Computed values

| crystal | symmetry | functional | volume [Å3/atom] | lab value |
|---|---|---|---|---|
| L12 NbRh3 | - | PBE | 14.7 | volume = 14.43 Å³/atom (diffraction) |
| ScMg2 | I4/mmm | r2SCAN | 22.9 | - |